Pr3SiN3Se2 (R-3): calculated and measured properties

### Volume
| source | value | notes |
|---|---|---|
| r2SCAN | 20.58 Å³/atom | calculated |
| measured | 19.86 Å³/atom | diffraction |